First-principles data

At the N12-SX level, Cd$_{3}$Hg$_{3}$S$_{4}$Se$_{2}$ in P3m1, No. 156 shows a calculated minimum direct band gap of 0.544 eV.
According to HISS, mohite (dicopper tin trisulfide) (+1% uniaxial strain along [001], other dimensions held) has a calculated minimum direct band gap of 1.391 eV, a total energy per atom referenced to zero strain of 0.720 meV/atom and an applied uniaxial stress (σ > 0 for tension) of 1.185 GPa.
According to DFT-PBEsol, LiK$_{2}$AgO$_{2}$ in I4/mmm, No. 139 has a calculated minimum direct band gap of 1.894 eV.
At the HSE12s level, MgAs$_{2}$O$_{6}$ in P$\bar{3}$1m, No. 162 shows a calculated minimum direct band gap of 5.760 eV.
At the HSEsol level, AlB$_{2}$N$_{3}$ in Imm2, No. 44 (-1% uniaxial strain along [010]) shows a calculated minimum direct band gap of 4.718 eV.
According to evGW0@r2SCAN, MgAl$_{2}$Se$_{4}$ in I$\bar{4}$2m, No. 121 has a calculated minimum direct band gap of 3.910 eV.
At the DFT-HSE06 level, SnGeSi in C2/m shows a calculated minimum direct band gap of 0.850 eV.
At the DFT-r2SCAN level, AgGaTe2 in I-42d (+2.4% shear strain between [100] and [001]) shows a calculated minimum direct band gap of 0.719 eV. Experimentally, unstrained AgGaTe2 (chalcopyrite, I-42d) has a band gap of 1.32 eV (298 K, direct).
According to DFT-r2SCAN, Be$_{2}$Si$_{2}$PSb$_{3}$ in C2, No. 5 (on the lattice of Be2Si2PAs3) has a calculated minimum direct band gap of 0.516 eV.
At the HSE06+D3 level, InGaSe$_{2}$ in P3m1, No. 156 shows a calculated minimum direct band gap of 1.354 eV.
At the mTASK level, h-BN in P63/mmc (+2.4% uniaxial strain along [1-100]) shows a calculated minimum direct band gap of 6.626 eV. Measurements on BN (hexagonal (layered), P63/mmc) find a smallest direct gap of 6.42 eV (film, 300 K, photocurrent excitation spectroscopy).
At the GW (G0W0 from HSE06) level, SiO2 in P6322 (+1.12% shear strain between [11-20] and [1-100]) shows a calculated minimum direct band gap of 9.292 eV. Experiment gives unstrained SiO2 (P42/mnm) an optical gap of 8.75 eV (single crystal, 290 K, optical absorption threshold).
According to B3PW91, chalcopyrite ZnSiAs2 in I-42d (at 2 GPa) has a calculated minimum direct band gap of 2.188 eV. In experiments on ZnSiAs2 (chalcopyrite, I-42d) at ambient pressure, the smallest direct gap is 2.12 eV (300 K, A transition, pseudodirect material).
According to DD-r2SCANH, Cs$_{3}$KAu$_{2}$AsP in Pm, No. 6 (-2% biaxial strain in the (001) plane) has a calculated minimum direct band gap of 1.818 eV.
According to DFT-HSE06, SrBi$_{2}$ZrO$_{6}$ in R3, No. 146 has a calculated minimum direct band gap of 4.291 eV.
According to HSE12, GeTiO$_{4}$ in Cc, No. 9 (+2% biaxial strain in the (100) plane) has a calculated minimum direct band gap of 6.829 eV.
According to DFT (LDA), Mg$_{4}$STe$_{3}$ in Cm, No. 8 (+1% biaxial strain in the (001) plane) has a calculated minimum direct band gap of 1.883 eV.
At the DFT-r2SCAN level, Sr$_{3}$Al$_{2}$S$_{6}$ in I4/mmm, No. 139 shows a calculated minimum direct band gap of 1.317 eV.
At the r2SCAN0 level, Ga$_{2}$AlTe$_{3}$ in C2/m, No. 12 (+2.4% uniaxial strain along [010]) shows a calculated minimum direct band gap of 2.561 eV.
At the evGW0@r2SCAN level, antimony(III) bromide in P$\bar{1}$, No. 2 (at 3 GPa) shows a calculated minimum direct band gap of 3.052 eV.
At the PBE0 level, alpha-germanium(II) telluride (at 0.5 GPa) shows a calculated minimum direct band gap of 1.622 eV.
At the TPSSh level, Na2SrPbBr6 in R3 shows a calculated minimum direct band gap of 4.789 eV.
According to TASK, ScIn$_{2}$AlN$_{4}$ in Cmmm, No. 65 has a calculated minimum direct band gap of 2.062 eV.
At the DD-r2SCANH level, Na$_{3}$TeO$_{4}$Cl in P$\bar{4}$3m, No. 215 shows a calculated minimum direct band gap of 6.684 eV.
At the GW (G0W0 from HSE06) level, Pb2Hg4Se3S3 in P1 (+1% biaxial strain in the (001) plane) shows a calculated minimum direct band gap of 2.376 eV.
At the r2SCAN+rVV10 level, trigonal Ge₆SSeTe₄ in P3m1, #156 shows a calculated minimum direct band gap of 0.736 eV.
According to DFT-HSE06, YGaAl$_{3}$N$_{5}$ in Imm2, No. 44 (+1.5% biaxial strain in the (100) plane) has a calculated minimum direct band gap of 3.176 eV.
At the PBEsol0 level, Cs$_{3}$NaAu$_{2}$AsP in Pm, No. 6 shows a calculated minimum direct band gap of 1.466 eV.
At the HISS level, magnesium zirconium trioxide in Imma, No. 74 shows a calculated minimum direct band gap of 5.678 eV.
According to SCAN0, Ba$_{2}$YAlO$_{5}$ in Imma, No. 74 has a calculated minimum direct band gap of 5.532 eV.
At the DD-RSH-CAM level, HRhS$_{2}$ in Pmn2$_{1}$, No. 31 (-2% biaxial strain in the (010) plane) shows a calculated minimum direct band gap of 1.793 eV.
At the DFT-HSE06 level, Ba$_{2}$MgSe$_{2}$I$_{2}$ in I4/mmm, No. 139 shows a calculated minimum direct band gap of 3.079 eV.